Computed values

According to PBEsol+D3(BJ), Li$_2$TlAlSe$_4$ (space group I$\bar{4}$) ((001) plane strained biaxially by -1%) has a strain energy of 0.486 meV per atom and an avg. in-plane stress (+ = tension) of -0.327 GPa.

According to DFT-HSE06, Ca2SnTe3 (space group P-3m1) has a computed min. direct gap of 1.781 eV.

According to DFT-HSE06, CaZn$_2$AlSi (space group Imm2) has an electronic DOS in a window of about ±0.2 eV centered on the Fermi energy of 0.169 states/eV per atom, a shear modulus (VRH average) of 51.92 GPa, a modulus of elasticity (Hill average) of 124.2 GPa, a VRH Poisson's ratio of 0.197, a longitudinal sound speed in the polycrystalline material of 5.847 km/s and a shear sound speed (polycrystalline) of 3.593 km/s.

According to EAM (force field), gamma′-trinickel aluminide (space group Pm$\bar{3}$m) (+1% [001] uniaxial strain) has an average volume per atom of 11.0 A^3/atom.

As measured, unstrained Mg3BN3 (P63/mmc) has a volume of 12.46 Å³/atom (diffraction). According to rev-vdW-DF2, hexagonal magnesium boron nitride ((0001) plane strained biaxially by +1.5%) has an average volume per atom of 13.1 A^3/atom.

According to DFT-PBEsol, GeSi$_2$ (space group P$\bar{3}$m1) ((0001) plane strained biaxially by +1.5%) (remark: without LO-TO splitting) has a highest optical phonon frequency at Γ of 471 cm^-1.

In the lab, SrIn2O4 (tunnel structure, Pnma) shows a band gap of 3.6 eV. According to DD-RSH-CAM, strontium indate (SrIn$_2$O$_4$) (space group C2) has a computed min. direct gap of 4.044 eV.

At the PET-OMat-S (machine-learned potential) level, Pd$_2$AuCu$_3$ (space group P4/mmm) shows a lowest q = 0 optical phonon frequency ν$_{opt}$ (minus sign if imaginary) of 84.29 cm^-1.

At the DFT-PBEsol level, Ca2Rh3As (space group R-3m) shows an electrical resistivity at 300 K of 31.9 micro-ohm cm.

According to DFT-PBEsol, Cu3AgBr4 (space group P-43m) has an electron effective mass of 0.11 m_0.

At the rSCAN level, CrB-type tantalum monoboride (+1.5% strain along the [001] axis, no transverse cell relaxation) shows an electronic DOS in a window of about ±0.2 eV centered on the Fermi energy of 0.200 states/eV per atom and a Fermi velocity averaged over the Fermi surface of 6.609 10⁵ m/s.

At the r2SCAN+D3(BJ) level, HfV$_2$S$_4$Se$_2$ (space group P$\bar{3}$m1) (same cell size and shape as HfZr$_2$S$_4$Se$_2$) shows an electronic DOS in a window of about ±0.2 eV centered on the Fermi energy of 0.456 states/eV per atom, a DOS spin polarization near E$_F$ of 76.75 % and a highest spin moment of any atom of 1.497 Bohr magnetons.